Task: estimate the r2SCAN+rVV10 result for polar orthorhombic (Pca21) Hf0.5Zr0.5O2 with Ba on 3.12% of the cation sites and compensating vacancies on 1.56% of the O sites (film orientation (111), -3% biaxial strain, Zr16Hf15BaO63 simulation cell, one quasi-random structure) (remark: not checked against measurements).
Answer: a lattice parameter 5.202 Å, lattice parameter b 4.991 Å and unit-cell edge c 5.034 Å

Q: What does r2SCAN give for zirconium diphosphide (ZrP2) (#62) (lattice constants ordered as b < a < c)?
A: The unit-cell parameter a is 6.517 Å, the b is 3.528 Å and the unit-cell edge length c is 8.793 Å.
As measured, ZrP2 (Pnma) has a = 6.493, b = 3.512, c = 8.743 Å (distorted PbCl2 type, orthorhombic, Pnma setting, powder XRD, on the paper's own axes).

Q: What does LDA give for wurtzite GaN with Zn on 25% of the cation sites and Zr on 25% of the cation sites (stress-free, one quasi-random Ga24Zn12Zr12N48 cell) (remark: not checked against measurements)?
A: The a lattice parameter is 3.289 Å and the unit-cell edge c is 5.133 Å.

Q: What does r2SCAN give for Y2Ni2Sn (Immm) (axes a < b < c)?
A: The unit-cell parameter a is 4.259 Å, the b is 5.597 Å and the unit-cell edge length c is 8.327 Å.

Q: What does r2SCAN+rVV10 give for polar orthorhombic (Pca21) ZrO2 with Dy on 18.8% of the cation sites and compensating vacancies on 4.69% of the O sites (fully relaxed, single Zr26Dy6O61 SQS) (remark: not checked against measurements; the polar phase is strongly distorted; a more distorted form of the stress-free polar phase is lower)?
A: The a lattice parameter is 5.245 Å, the lattice parameter b is 5.134 Å and the unit-cell edge c is 5.167 Å.

Task: estimate the r2SCAN+rVV10 result for ZnO, layered hexagonal, buckling suppressed by constraint, Be dopant on 41.7% of cation sites (fully relaxed, single Zn28Be20O48 SQS) (remark: not checked against measurements).
Answer: a lattice parameter 3.073 Å and unit-cell edge c 4.810 Å

Task: estimate the r2SCAN result for La2CuGe6 (Amm2) (axes b < a < c).
Answer: unit-cell parameter a 4.244 Å, b 4.110 Å and unit-cell edge length c 22.186 Å

Task: estimate the LDA result for rutile TiO2 with 2 Ca for Ti and 2 O vacancies in 8 formula units (lowest arrangement found, stress-free, space group Amm2, the ideal rutile cell's axes a ≤ b) (remark: not checked against measurements; the rutile cell is probably only metastable; the rutile cell is partly reconstructed; its symmetry isn't settled).
Answer: unit cell parameter a 4.709 Å, b 4.709 Å, cell parameter along the c axis 3.180 Å, V/Z 34.76 Å^3 and maximum deviation of the cell angles from 90° 9.6 deg